First-principles data

| formula | space group | case | method | remark | result | experimental value |
|---|---|---|---|---|---|---|
| β-FeSi2 | - | -1% (010) biaxial strain | GLLB-SC | - | harmonic mean of the directional hole effective masses 0.257 m₀ | unstrained FeSi2 (Cmce): hole mass = 0.9 m_e (multi-band fit to Udono's measured conductivity) |
| monoclinic Ba2AlSnAs | No. 11 | - | r²SCAN | doubtful: the gap is so narrow that the bands may be inverted | harmonic mean of the directional hole effective masses 0.215 m₀ | - |
| trigonal Sr2CN2H2 | No. 164 | - | rMGGAC | - | harmonic mean of the directional hole effective masses 1.389 m₀ | - |
| triclinic C16H30Si2 | No. 2 | pressurized to 1 GPa | LDA | - | harmonic mean of the directional hole effective masses 2.863 m₀ | - |
| monoclinic C14H8Se2 | No. 14 | +1% (100) biaxial strain | r2SCAN+rVV10 | - | harmonic mean of the directional hole effective masses 3.178 m₀ | - |
| tetragonal Sr2Sc2O5 | No. 123 | - | MS2 | doubtful | harmonic mean of the directional hole effective masses 1.170 m₀ | - |
| NaYCo4O8 | F-43m | -3% biaxial strain in the (001) plane, other dimensions held | r²SCAN | doubtful | harmonic mean of the directional hole effective masses 5.386 m₀; strain energy per atom 24.32 meV per atom | - |
| C3H20N4O10 | Fmm2 | at 1 GPa | PBEsol+D3 | doubtful | harmonic mean of the directional hole effective masses 5.834 m₀ | - |
| cubic SiC2N4 | No. 224 | +1% (001) biaxial strain | vdW-DF2 | doubtful | harmonic mean of the directional hole effective masses 0.921 m₀ | - |
| rhombohedral LuSc3O6 | No. 148 | - | r²SCAN | doubtful | harmonic mean of the directional hole effective masses 1.280 m₀ | - |
| tetragonal LuBiO4 | No. 141 | - | MS-PBEl | - | harmonic mean of the directional hole effective masses 1.265 m₀ | - |
| monoclinic ordered Cs0.5K0.5O | No. 15 | - | r²SCAN | - | harmonic mean of the directional hole effective masses 3.566 m₀ | - |
| monoclinic C8H4P2 | No. 14 | - | TASK | - | harmonic mean of the directional hole effective masses 1.887 m₀ | - |
| monoclinic SnPt2Se6 | No. 12 | +1% [010] uniaxial strain, lateral dimensions fixed | LDA | doubtful: a control may not isolate what it is meant to, or may not be quite as described | harmonic mean of the directional hole effective masses 0.411 m₀ | - |
| TiRuAl2 | F-43m | +1.5% biaxial strain in the (111) plane | LDA | doubtful: the gap is so narrow that the bands may be inverted | harmonic mean of the directional hole effective masses 0.622 m₀ | - |
| rhombohedral PbZrO3 | No. 167 | applied [1-100]–[0001] shear of +3% | PBEsol | - | harmonic mean of the directional hole effective masses 0.743 m₀; median of the energy distribution of optical transitions 5.939 eV; strain energy per atom 1.089 meV per atom; shear stress σs 1.348 GPa | - |